{"compound": "yttrium iron garnet (Y3Fe5O12)", "lab value": "saturation moment per atom = 0.25 μB (garnet, 0 K)", "method": "r2SCAN+D4", "net magnetic moment [μB/atom]": 0.2}
{"compound": "LiFePO4 (lithium ferrophosphate)", "space_group": "Pnma", "lab value": "saturation moment per atom = 0.6286 μB (orthorhombic olivine, single crystal, in a saturating field, 5 K, pulsed-field magnetization)", "method": "RPBE", "remark": "in its own antiferromagnetic order", "net magnetic moment [μB/atom]": 0.0}
{"compound": "NiWO4 (nickel(II) tungstate)", "space_group": "P2/c", "method": "PBE0", "remark": "in its own antiferromagnetic order", "net magnetic moment [μB/atom]": 0.0}
{"compound": "Ce3Ga3Ge2O10S3", "space_group": "P-62c", "method": "r2SCAN+rVV10", "net magnetic moment [μB/atom]": 0.0}